[PBE] Mg4S3Te in Pm, Br substituting for Te (site 2 of 2), 1 in 4: net spin moment of the cell = 0.999 μB, largest spin moment on one atom = 0.278 μB
[MACE-MPA-0 (machine-learned potential)] Rb2Pb2Sn2O7 in P-3: shear modulus (Hill average) = 12.59 GPa, Young's modulus (Hill average) = 33.15 GPa, elastic constant C11 = 57.46 GPa, elastic constant C12 = 23.49 GPa, elastic constant C13 = 17.30 GPa, elastic constant C33 = 43.88 GPa
[PW91] B20 NiSi(001) in P213, thickness t = 6.7 Å: surface energy = 0.99 J/m2
[PBE] CuAl3 in P4/mmm, neutral Al-on-Cu antisite, 32-atom cell: mean outward shift of the defect site's first shell of neighbours = 0.043 Å, largest shift of a host atom = 0.101 Å
[PBE] trigonal Al3CuNi in P3m1 (remark: without LO-TO splitting): highest zone-center phonon frequency = 373 cm-1
[PBEsol] Al3Ni2 in R-3m, (10-11) surface, 4.7 Å film: mean distance to the nearest neighbour = 2.331 Å, distance between the film's outermost nuclei = 3.375 Å, shortest distance between two atoms = 2.285 Å
[MACE-MPA-0 (machine-learned potential)] hexagonal NiPd(11-20) in P-6m2, thickness t = 8.0 Å: surface energy = 1.61 J/m2
[PBE+D3(BJ)] monoclinic HfTeS2 in P21/m: volume = 22.0 Å³/atom
[PBE+D3(BJ)] hexagonal MoSeTe in P63mc: static dielectric constant = 17.6
[PBE0@PBE] cristobalite-type BAsO4: calculated widest gap near the Fermi level = 7.557 eV, calculated gap between filled and empty levels = 7.557 eV
[PBE] B1 TiC, B_{C}, 1/27 substitution (remark: doubtful): substitution energy = 1.11 eV
[PBEsol] Ca4Al6O13 in I-43m: lattice constant a = 8.793 Å, density = 2.590 g/cm³, mean distance to the nearest neighbour = 1.872 Å, mean distance from Ca to its 4 nearest neighbours = 2.265 Å; vs experimental value: a = 8.821 Å (powder diffraction), density = 2.5 g/cm³ (sodalite type, single crystal, directly measured density)